Calculated properties

| Formula | Symmetry | experimental value | Functional | Result |
|---|---|---|---|---|
| cubic FeMnRh<sub>2</sub> | Fm-3m | - | PET-OMat-S (machine-learned potential) | shear modulus (Hill average) 82.86 GPa; Young's modulus (Hill average) 218.2 GPa; highest zone-centre vibration of the computed cell 220.7 cm⁻¹; energy of mixing from FeRh and MnRh in the Pm-3m structure 16.50 meV/atom; Poisson's ratio (Hill average) 0.317; longitudinal speed of sound in a polycrystal 5.725 km/s |
| tetragonal NiPtSi | I-4m2 | - | PET-OMat-S (machine-learned potential) | shear modulus (Hill average) 40.17 GPa; Young's modulus (Hill average) 112.3 GPa; elastic constant C11 247.9 GPa; elastic constant C12 134.5 GPa; elastic constant C13 165.2 GPa; elastic constant C33 220.1 GPa |
| tetragonal O<sub>3</sub>SrTi | P4/mbm | O3SrTi (Pm-3m): Young's modulus = 285 GPa; O3SrTi (perovskite, Pm-3m): shear modulus = 117 GPa (isotropic aggregate value) | GGA-PBEsol | shear modulus (Hill average) 117.3 GPa; Young's modulus (Hill average) 290.5 GPa; elastic constant C11 339.8 GPa; elastic constant C12 111.2 GPa; elastic constant C13 104.1 GPa; elastic constant C33 347.9 GPa |
| tetragonal Cd<sub>2</sub>SeTe | P-4m2 | - | PBE+D3(BJ) | shear modulus (Hill average) 12.82 GPa; Young's modulus (Hill average) 35.04 GPa; energy of mixing from CdTe and CdSe in the F-43m structure 12.96 meV/atom; Poisson's ratio (Hill average) 0.367; longitudinal speed of sound in a polycrystal 3.300 km/s; transverse speed of sound in a polycrystal 1.512 km/s |
| trigonal Co<sub>2</sub>Rh | P3m1 | - | PET-OMat-S (machine-learned potential) | shear modulus (Hill average) 104.2 GPa; Young's modulus (Hill average) 260.0 GPa; elastic constant C11 328.4 GPa; elastic constant C12 103.9 GPa; elastic constant C13 84.25 GPa; elastic constant C33 344.6 GPa |
| orthorhombic Ge<sub>2</sub>HfSi<sub>2</sub>Ti | F222 | - | PET-MAD-S 1.6 (machine-learned potential) | shear modulus (Hill average) 84.47 GPa; Young's modulus (Hill average) 204.3 GPa |
| cubic Cd<sub>3</sub>S<sub>4</sub>Zn | P-43m | - | GGA-PBE | shear modulus (Hill average) 20.20 GPa; Young's modulus (Hill average) 54.22 GPa; energy of mixing from ZnS and CdS in the F-43m structure 10.72 meV/atom; Poisson's ratio (Hill average) 0.342; longitudinal speed of sound in a polycrystal 4.322 km/s; transverse speed of sound in a polycrystal 2.119 km/s |
| Li4H8O4I2BrCl | Pm | - | MACE-MPA-0 (machine-learned potential) | shear modulus (Hill average) 8.37 GPa; Young's modulus (Hill average) 22.09 GPa; highest zone-centre vibration of the computed cell 3477 cm⁻¹; Poisson's ratio (Hill average) 0.320; longitudinal speed of sound in a polycrystal 3.455 km/s; transverse speed of sound in a polycrystal 1.779 km/s |
| monoclinic BeHg<sub>3</sub>S<sub>6</sub>Zn<sub>2</sub> | Cm | - | SevenNet-0+D3(BJ) (machine-learned potential) | shear modulus (Hill average) 17.58 GPa; Young's modulus (Hill average) 48.28 GPa; Poisson's ratio (Hill average) 0.373 |
| Al4PAs3 | Pmm2 | - | GGA-PBEsol | shear modulus (Hill average) 41.48 GPa; Young's modulus (Hill average) 105.2 GPa; highest zone-centre vibration of the computed cell 418.4 cm⁻¹; Poisson's ratio (Hill average) 0.268; Vickers hardness (empirical estimate) 6.263 GPa; longitudinal speed of sound in a polycrystal 6.245 km/s |
| rhombohedral Ge<sub>2</sub>MgO<sub>6</sub>Zn | R3 | - | SevenNet-l3i5 (machine-learned potential) | shear modulus (Hill average) 70.52 GPa; Young's modulus (Hill average) 184.6 GPa; elastic constant C11 316.3 GPa; elastic constant C12 133.5 GPa; elastic constant C13 78.55 GPa; elastic constant C33 254.6 GPa |
| In3NPSb | P3m1 | - | PET-OMAD-S (machine-learned potential) | shear modulus (Hill average) 19.34 GPa; Young's modulus (Hill average) 52.61 GPa; elastic constant C11 85.40 GPa; elastic constant C12 51.73 GPa; elastic constant C13 42.61 GPa; elastic constant C33 123.0 GPa |
| trigonal As<sub>3</sub>Ga<sub>6</sub>N<sub>2</sub>P | P31m | - | PET-OMat-S (machine-learned potential) | shear modulus (Hill average) 46.66 GPa; Young's modulus (Hill average) 117.3 GPa; highest zone-centre vibration of the computed cell 524.3 cm⁻¹; energy of mixing from Ga2PAs and Ga2NAs in the P3m1 structure -20.76 meV/atom |
| orthorhombic As<sub>8</sub>Cd<sub>3</sub>Zn | C222 | - | GGA-PBEsol | shear modulus (Hill average) 22.30 GPa; Young's modulus (Hill average) 57.80 GPa; highest zone-centre vibration of the computed cell 253.3 cm⁻¹; energy of mixing from CdAs2 and ZnAs2 in the I4122 structure 1.924 meV/atom; Poisson's ratio (Hill average) 0.296; longitudinal speed of sound in a polycrystal 3.618 km/s |
| HfTiN | Cmmm | - | MACE-MPA-0 (machine-learned potential) | shear modulus (Hill average) 110.0 GPa; Young's modulus (Hill average) 280.9 GPa; Poisson's ratio (Hill average) 0.277; longitudinal speed of sound in a polycrystal 6.113 km/s; transverse speed of sound in a polycrystal 3.397 km/s; elastic Debye temperature 467.8 K |
| Pd3Pt5Ge4Si4 | Cm | - | PET-OMAD-S (machine-learned potential) | shear modulus (Hill average) 58.78 GPa; Young's modulus (Hill average) 157.4 GPa; highest zone-centre vibration of the computed cell 389.0 cm⁻¹; energy of mixing from Pd2GeSi and Pt2GeSi in the Pmn21 structure -13.29 meV/atom |
| monoclinic CdO<sub>6</sub>Y<sub>2</sub>Zr | P2<sub>1</sub>/c | - | MACE-MPA-0 (machine-learned potential) | shear modulus (Hill average) 48.89 GPa; Young's modulus (Hill average) 127.9 GPa |
| orthorhombic CdHg<sub>2</sub>S<sub>3</sub>SeZn | Pmm2 | - | PET-MAD-S 1.6 (machine-learned potential) | shear modulus (Hill average) 17.44 GPa; Young's modulus (Hill average) 47.49 GPa; highest zone-centre vibration of the computed cell 298.2 cm⁻¹; energy of mixing from Cd2Hg2S3Se and Zn2Hg2S3Se in the Pmm2 structure 2.530 meV/atom; Poisson's ratio (Hill average) 0.361; longitudinal speed of sound in a polycrystal 3.576 km/s |
| orthorhombic O<sub>6</sub>Pb<sub>2</sub>VY | Amm2 | - | PET-OMat-S (machine-learned potential) | shear modulus (Hill average) 19.66 GPa; Young's modulus (Hill average) 52.80 GPa; Poisson's ratio (Hill average) 0.343; longitudinal speed of sound in a polycrystal 3.512 km/s; transverse speed of sound in a polycrystal 1.718 km/s; elastic Debye temperature 227.0 K |
| InGaAlP3 | Imm2 | - | SevenNet-l3i5 (machine-learned potential) | shear modulus (Hill average) 37.46 GPa; Young's modulus (Hill average) 94.71 GPa; Poisson's ratio (Hill average) 0.264; Vickers hardness (empirical estimate) 5.656 GPa; longitudinal speed of sound in a polycrystal 5.606 km/s; transverse speed of sound in a polycrystal 3.173 km/s |
| orthorhombic AlInMgS<sub>4</sub> | Imma | - | PET-OMAD-S (machine-learned potential) | shear modulus (Hill average) 26.23 GPa; Young's modulus (Hill average) 70.28 GPa; highest zone-centre vibration of the computed cell 376.0 cm⁻¹; energy of mixing from MgIn2S4 and MgAl2S4 in the Fd-3m structure 14.57 meV/atom |
| tetragonal CaHg<sub>2</sub>Sn<sub>2</sub>Sr<sub>3</sub> | P-4m2 | - | BLYP | shear modulus (Hill average) 22.55 GPa; Young's modulus (Hill average) 54.89 GPa; highest zone-centre vibration of the computed cell 140.6 cm⁻¹; energy of mixing from Sr2HgSn and Ca2HgSn in the Fm-3m structure 7.747 meV/atom; Poisson's ratio (Hill average) 0.217; longitudinal speed of sound in a polycrystal 3.280 km/s |
| Sn4S6TeSe | Cm | - | PET-OMAD-S (machine-learned potential) | shear modulus (Hill average) 24.48 GPa; Young's modulus (Hill average) 60.37 GPa; highest zone-centre vibration of the computed cell 297.2 cm⁻¹; energy of mixing from Sn2S3Se and Sn2S3Te in the Ima2 structure 0.596 meV/atom; Poisson's ratio (Hill average) 0.233; longitudinal speed of sound in a polycrystal 3.764 km/s |
| tetragonal NbTaW<sub>3</sub> | I4mm | - | MACE-MPA-0 (machine-learned potential) | shear modulus (Hill average) 108.6 GPa; Young's modulus (Hill average) 291.4 GPa; elastic constant C11 505.6 GPa; elastic constant C12 200.9 GPa; elastic constant C13 208.5 GPa; elastic constant C33 520.4 GPa |
| triclinic AlAsGa<sub>4</sub>PSb<sub>3</sub> | P1 | - | PET-MAD-S 1.6+D3(BJ) (machine-learned potential) | shear modulus (Hill average) 35.91 GPa; Young's modulus (Hill average) 89.78 GPa; highest zone-centre vibration of the computed cell 380.7 cm⁻¹; energy of mixing from Ga4AlAs2Sb3 and Ga4AlP2Sb3 in the Cm structure -0.152 meV/atom |
| orthorhombic Cl<sub>4</sub>N<sub>4</sub>SnTiZr<sub>2</sub> | Fmm2 | - | PET-MAD-S 1.6+D3(BJ) (machine-learned potential) | shear modulus (Hill average) 27.25 GPa; Young's modulus (Hill average) 68.45 GPa; highest zone-centre vibration of the computed cell 796.6 cm⁻¹; energy of mixing from ZrTiN2Cl2 and ZrSnN2Cl2 in the Pmm2 structure -12.05 meV/atom; Poisson's ratio (Hill average) 0.256 |
| rhombohedral Al<sub>2</sub>O<sub>6</sub>ScY | R3 | - | MACE-MPA-0+D3(BJ) (machine-learned potential) | shear modulus (Hill average) 87.50 GPa; Young's modulus (Hill average) 225.8 GPa; elastic constant C11 333.2 GPa; elastic constant C12 142.8 GPa; elastic constant C13 109.4 GPa; elastic constant C33 252.1 GPa |
| monoclinic Al<sub>3</sub>In<sub>3</sub>Ni<sub>2</sub> | P2/m | - | PET-OMat-S (machine-learned potential) | shear modulus (Hill average) 20.16 GPa; Young's modulus (Hill average) 54.75 GPa; highest zone-centre vibration of the computed cell 258.7 cm⁻¹ |
| orthorhombic MoN<sub>5</sub>W<sub>4</sub> | Amm2 | - | PET-OMAD-S (machine-learned potential) | shear modulus (Hill average) 116.5 GPa; Young's modulus (Hill average) 314.7 GPa |
| orthorhombic AuLa<sub>2</sub>Pt<sub>3</sub>Si<sub>4</sub> | Amm2 | - | PET-OMat-S (machine-learned potential) | shear modulus (Hill average) 39.70 GPa; Young's modulus (Hill average) 107.3 GPa |
| trigonal Al<sub>2</sub>AsInP<sub>2</sub> | P3m1 | - | PET-MAD-S 1.6 (machine-learned potential) | shear modulus (Hill average) 37.47 GPa; Young's modulus (Hill average) 95.30 GPa; elastic constant C11 126.6 GPa; elastic constant C12 44.87 GPa; elastic constant C13 36.30 GPa; elastic constant C33 138.2 GPa |
| tetragonal CHf<sub>2</sub>N<sub>2</sub>Zr | I4mm | - | SevenNet-0 (machine-learned potential) | shear modulus (Hill average) 115.5 GPa; Young's modulus (Hill average) 298.4 GPa; elastic constant C11 388.2 GPa; elastic constant C12 201.3 GPa; elastic constant C13 126.0 GPa; elastic constant C33 469.6 GPa |